Calculated properties

compound	symmetry	system	experiment	functional	remark	computed band gap [eV]
Cs2Na2SnSi11As8P4	Pm, monoclinic	-	-	HSE06	-	2.07
Sr2Pa2O7	P21	-	-	r2SCAN	-	2.83
Sr2La2Mg2TaSbO12	R3, rhombohedral	-	-	HSE06	-	5.86
Cu2BeSiSe2S2	C2, monoclinic	-	-	HSE06	-	2.29
BaMg16Zn15Te32	I-42m, tetragonal	-	-	r2SCAN	-	2.02
Cs4AuI3	Im-3m	-	-	HSE06	-	3.55
Mg2Zr7C3N6	P-31m, trigonal	-	-	PBEsol	-	0.00
Rb13K4CuC18O18N18	C2, monoclinic	-	-	r2SCAN	-	3.65
Sr2Si5N8	Cc, monoclinic	-	Sr2Si5N8 (orthorhombic, Pmn21): band gap = 4.68 eV (powder, diffuse reflection spectroscopy)	HSE06	-	4.56
calcium ferrite-type NaScTiO4	-	-	-	HSE06	-	4.24
CsCaNdTe3	Pmmn, orthorhombic	-	-	HSE06	4f levels left out	1.85
Tl2Ge7S8	P21/c, monoclinic	-	-	HSE06	-	1.05
Ba4MgTeO8	Cmmm, orthorhombic	-	-	QSGW	-	5.69
Be3Ga4Si3B2N12	Pc	-	-	HSE06	-	5.97
MgAl2C2	P42/nmc, tetragonal	-	-	HSEsol	-	1.41
Li4Sr4Sb3As	Pm, monoclinic	-	-	HSE06	-	1.31
CeTbSe3	Pnma, orthorhombic	-	-	HSE06	4f levels left out	1.06
TlAsO4	Cmcm, orthorhombic	-	-	HSE06	-	2.06
Ca4Se3S	Pm-3m	-	-	G0W0 with spin-orbit coupling	-	3.97
CuNbMo2Se6	P2/m	-	-	HSE06	-	0.82
Ba3SrCa2Mo2O12	P-4m2	-	-	HSE06	-	3.52
In7As5Te3	R3m, rhombohedral	start: r²SCAN	-	GW (G0W0@r2SCAN)	-	0.84
TiSn7O16	Immm, orthorhombic	-	-	G0W0 with spin-orbit coupling	-	3.74
CsB4H	I4/mmm, tetragonal	-	-	HSE06	-	1.12
Rb4La4Ta6ReSbO28	P1, triclinic	-	-	r2SCANh	-	1.18
Al2AsP	P3m1, trigonal	-	-	r2SCAN	-	2.08
Li18Be8O17	C2, monoclinic	-	-	r2SCAN	-	6.30
SnO(SO4)	Pnna	-	-	HSE06	-	4.74
Mg2ZnBeTe4	I-4, tetragonal	-	-	HSE06	-	3.11
YMgO	Cmce, orthorhombic	-	-	HSE06	-	0.00
MgCd4Be3Te8	P-4, tetragonal	-	-	HSE06	-	2.55
Ba2GaIrO2	P4/nmm, tetragonal	-	-	r2SCAN	-	0.00